We ran optB88-vdW on Ti3MoC2N2 (Cmmm) and found that its N(E) within ~0.2 eV of EF is 0.355 states/eV per atom.
We ran LDA on PbSi4C5 (Imm2) and found that its hole effective mass mh* harmonically averaged over directions is 0.645 m_0.
We ran LDA on KNaRbIrH6 (F-43m) and found that its conduction-band effective mass is 0.43 m_0.
When Ba2CrSbSO5 (I4mm) is calculated with AM05, the largest local spin magnetic moment μ_spin is 2.822 μB.
When Al3PSb2 (I-4m2) (-1% biaxial strain in the (110) plane) is calculated with PET-OMAD-S+D3(BJ) (machine-learned potential), the average lattice thermal conductivity at 300 K is 20.06 W/m·K, the κph(300 K) perpendicular to the c axis is 22.75 W/m·K and the mean phonon thermal conductivity κph at 300 K, excluding phonon-isotope scattering is 20.29 W/m·K.
When NiAs-type scandium monotelluride (+1.5% uniaxial strain along [11-20]) is calculated with PET-MAD-S 1.6 (machine-learned potential), the lowest optical phonon frequency at Γ (imaginary shown as negative) is 117.3 1/cm.
We ran MACE-MPA-0+D3(BJ) (machine-learned potential) on Mg2Zn3STe4 (R3m) and found that its C44 is 14.81 GPa, its νH is 0.342, its longitudinal sound speed in the polycrystalline material is 3.979 km s⁻¹, its shear sound speed (polycrystalline) is 1.950 km s⁻¹ and its Debye temperature derived from elastic moduli is 214.0 K.
We ran LDA on wurtzite magnesium telluride and found that its volume is 32 Å³/atom. In experiments on MgTe (P63mc), the volume is 33.00 Å³/atom (diffraction).
When In2B3P4As (R3m) is calculated with PET-MAD-S 1.6 (machine-learned potential), the VRH shear modulus G is 46.74 GPa, the VRH-averaged elastic modulus E is 120.3 GPa, the C11 is 149.3 GPa, the C12 is 35.23 GPa, the C13 is 70.09 GPa and the C33 is 238.5 GPa.
We ran r²SCAN+D3(BJ)-ATM on Cs2HfCl4Br2 (I4/mmm) and found that its volume is 33 Å³/atom.
We ran GGA-PBEsol on AgAu3Al (Cm) and found that its enthalpy of formation is -0.2 eV/atom.
When Cu3Ni3Sn2 (Fmmm) (-1.5% biaxial strain in the (100) plane) is calculated with r²SCAN, the distance from copper to the furthest atom in its first coordination sphere is 2.659 Å and the strain along the (100) plane normal is 1.912 %.